Q: What does DFT-PBEsol give for monoclinic hafnia (at 6 GPa)?
A: The calculated minimum direct band gap is 4.272 eV.
As measured, HfO2 (monoclinic, P21/c) at ambient pressure has a smallest direct gap of 5.61 eV (powder, 300 K, diffuse reflectance).

Q: What does DFT-HSE06 give for Ga2Sc2Y3N7 [I4/mmm, tetragonal]?
A: The calculated minimum direct band gap is 1.213 eV.

Task: estimate the DFT-HSE06 result for SnPb2STe2 [P3m1, trigonal] (at 6 GPa).
Answer: calculated minimum direct band gap 0.438 eV

Task: estimate the DFT-HSE06 result for ordered SrSe0.8Te0.2 [Immm, orthorhombic] (+2.4% uniaxial strain along [001]).
Answer: calculated minimum direct band gap 2.866 eV